Calculated properties

We ran r2SCAN+rVV10 on Hf₂NTi in No. 194 and found that its volume is 16 Å³ per atom.
In experiments on CuPd (Pm-3m), the volume is 13.34 Å³/atom (diffraction). We ran PET-OMAD-S (machine-learned potential) on CuPd in No. 187 and found that its volume is 13 Å³ per atom.